Computed values

Ag$_{3}$Sb$_{11}$ (space group Cm, No. 8); DFT-LDA; effective mass of electrons: 0.28 mₑ
Hf$_{4}$Ta$_{2}$Nb$_{2}$SiGe$_{3}$ (space group C2, No. 5); OFR2; near-Fermi-level density of states (DOS, window half-width ≈ 0.4 eV): 0.482 states/eV per atom
cubic titanium(IV) sulfide; PET-OMAD-S (machine-learned potential); v$_{L}$ (polycrystal): 5.095 km/s; aggregate shear-wave velocity V$_{S}$: 2.913 km/s; θ$_{D}$^el: 364.6 K [expt.: TiS2 (P-3m1): Debye temperature = 234 K (calorimetric, from T^3 term, counting one atom per mole, low-temperature heat capacity)]
Hf2SnS3Se3 (space group P3m1), -1.5% biaxial strain in the (0001) plane; DFT-LDA; volume per atom: 22 Å³ per atom
La$_{3}$FeBi (space group R3m, No. 160), biaxial ε$_{∥}$ = +2%, (0001) plane; AM05; lowest Γ-point phonon frequency excluding acoustic modes (imaginary reported as negative): -56.17 cm-1
CaZn$_{4}$ (space group I4/mmm, No. 139), constrained to the CaAl$_{4}$ lattice; LAK; near-Fermi-level density of states (DOS, window half-width ≈ 0.2 eV): 0.500 states/eV per atom
TaCoGe (space group P4/nmm, No. 129); HISS; volume per atom: 14 Å³ per atom
V$_{4}$Fe$_{3}$W (space group Im$\bar{3}$m, No. 229); r²SCAN (remark: doubtful); near-Fermi-level density of states (DOS, window half-width ≈ 0.4 eV): 0.726 states/eV per atom; spin polarization near the Fermi level: 25.67 %; largest normal-mode wavenumber at the simulation cell's Brillouin-zone center: 308.4 cm-1; highest spin moment of any atom: 2.515 μ_B; ΔE$_{mix}$ vs. Pm$\bar{3}$m VW and Pm$\bar{3}$m VFe: 23.32 meV per atom
zinc sulphide (space group P3m1, No. 156), biaxial ε$_{∥}$ = -1%, (10$\bar{1}$0) plane; Stillinger-Weber (force field) (remark: without LO-TO splitting); highest-frequency Γ mode without LO–TO splitting: 478 cm-1 [expt.: unstrained ZnS (F-43m): highest zone-centre phonon = 277 cm⁻¹ (Raman scattering at room temperature)]
ZnHfO3 (space group R3c); r²SCAN; orientationally averaged electronic relative permittivity ε$_{r}$,∞: 4.383; direction-averaged n(0): 2.094; birefringence (n$_{e}$ − n$_{o}$): -0.031
Cu$_{2}$HgGeSSe$_{3}$ (space group Cm, No. 8), pressurized to 2 GPa; PET-OMat-S (machine-learned potential); lowest Γ-point phonon frequency excluding acoustic modes (imaginary reported as negative): 26.53 cm-1
Ta$_{2}$Nb$_{2}$GeSi (space group P4mm, No. 99); HISS+SOC; calculated electronic band gap: 0.0 eV
SrLa2S2F4 (space group I4/mmm), +1% biaxial strain in the (001) plane, other dimensions held; GGA-PBEsol; calculated minimum direct energy gap: 1.726 eV
BaRuP (space group P4/nmm, No. 129); r²SCAN; phonon contribution to the basal-plane electrical resistivity at 300 K: 39.78 uOhm cm; 300 K lattice-scattering resistivity along c: 70.88 uOhm cm; electron-phonon coupling strength λ: 0.248; electronic MFP λ$_{e}$ (T = 300 K): 7.722 nm
HfSn$_{3}$Zr$_{4}$P$_{2}$ (space group Fmmm, No. 69); GGA-PBEsol; volume per atom: 24 Å³ per atom
GaAl$_{4}$N$_{5}$ (space group I$\bar{4}$, No. 82), pressurized to 2.5 GPa; HSE; calculated minimum direct energy gap: 4.958 eV